Calculated properties

[MACE-MPA-0 (machine-learned potential)] lithium oxide Li2O in Fm-3m: V/N = 8 A^3/atom; vs measured: volume = 8.18 Å³/atom (diffraction)
[SevenNet-0 (machine-learned potential)] CaMgSi in P4/nmm: V/N = 23 A^3/atom; vs measured: CaMgSi (Pnma): volume = 22.68 Å³/atom (100 K, diffraction)
[PET-OMAD-S (machine-learned potential)] zircon-type ScVO4: V/N = 12 A^3/atom; vs measured: volume = 11.72 Å³/atom (diffraction)
[PET-OMAD-S (machine-learned potential)] intermetallic Sr5Ca in P-62m: V/N = 50 A^3/atom
[r2SCAN+rVV10] potassium scandium fluoride K3ScF6 in C2/m: V/N = 17 A^3/atom
[r²SCAN] BeZnGe2As4 in I-4: V/N = 21 A^3/atom
[HSE] intermetallic Au4Cu2Li3 in C2/m: V/N = 15 A^3/atom
[GGA-PBEsol] As2 C2 Nb1 Ti5 in Amm2: V/N = 14 A^3/atom
[PET-OMat-S (machine-learned potential)] Ge3 Si1 in I-42d: V/N = 23 A^3/atom
[r²SCAN] intermetallic Co2PtAl3 in P2/m: V/N = 12 A^3/atom
[r²SCAN] Cl1 Lu1 Mo1 O4 in P-1: V/N = 17 A^3/atom
[EAM (force field)] intermetallic NiAg3Cu2Al8 in Pm (remark: doubtful: it relaxed to a cell whose proportions differ from the given one's by over 8%): V/N = 16 A^3/atom
[GGA-PBEsol] Al1 As1 Ga2 Te3 in Cm: V/N = 28 A^3/atom
[MACE-MPA-0 (machine-learned potential)] Bi1 O1 S2 Te1 in P4/nmm: V/N = 22 A^3/atom
[GGA-PBEsol] In2 S1 Se3 Zn1 in Cm: V/N = 26 A^3/atom
[HSE] MgZn2O3 in Pmn21: V/N = 12 A^3/atom
[SevenNet-0 (machine-learned potential)] rubidium lithium zinc oxide RbLiZnO2 in C2/m: V/N = 15 A^3/atom
[MACE-MPA-0 (machine-learned potential)] intermetallic Co2Pd2Ni5 in C2/m: V/N = 12 A^3/atom
[r²SCAN] Ta5Nb3Si6 in Amm2: V/N = 16 A^3/atom
[GGA-PBEsol] zirconium tantalum aluminum carbide ZrTaAlC in P6_3mc: V/N = 15 A^3/atom
[PET-OMat-S+D3(BJ) (machine-learned potential)] Ba4Li3AgHf2S10 in P1: V/N = 23 A^3/atom
[GGA-PBEsol] intermetallic Ni2In2Bi in P3m1: V/N = 19 A^3/atom
[MACE-MPA-0 (machine-learned potential)] Ag2 As1 Sb1 Sr2 in Amm2: V/N = 27 A^3/atom
[GGA-PBEsol] intermetallic Ca6NiRhCu2 in Pm: V/N = 24 A^3/atom
[r²SCAN] intermetallic RhCuAl2 in Cmme: V/N = 13 A^3/atom
[GGA-PBEsol] Cu2 In1 S2 Se1 in Cc: V/N = 20 A^3/atom
[DFT-LDA] CaCuBi in P4/nmm: V/N = 23 A^3/atom
[GGA-PBEsol] BiMnSe3 in P21/m: V/N = 23 A^3/atom
[PET-OMAD-S+D3(BJ) (machine-learned potential)] Ir8 S3 Te9 in P1: V/N = 20 A^3/atom
[r²SCAN] intermetallic Hf3Ti2In in Cmmm: V/N = 20 A^3/atom
[GGA-PBEsol] Se5 Te1 Zn6 in C2: V/N = 21 A^3/atom
[GGA-PBEsol] As1 P7 Zn4 in P1: V/N = 20 A^3/atom